First-principles data

formula	space group	theory	volume [Å³ per atom]	expt.
distorted infinite-layer CaFeO₂	-	r²SCAN+U	12.8	CaFeO2 (P4/mmm): volume = 12.69 Å³/atom (diffraction)
Cu₂SnO₅	P1, no. 1	r²SCAN+rVV10	11.5	-
TcPd₅	C2/m, no. 12	DFT (r2SCAN)	14.9	-
PdZrF8	Pmn21	r²SCAN+rVV10	12.1	-
MgNiFeSnSe₄	Pmm2, no. 25	r²SCAN+rVV10	21.6	-
Na₂CuCoF₇	C2/c, no. 15	r²SCAN+U	12.3	-
CoBTe₃	C2/m, no. 12	r²SCAN+rVV10	22.0	-
Sr₃WP₄	P2₁/c, no. 14	DFT (r2SCAN)	27.6	-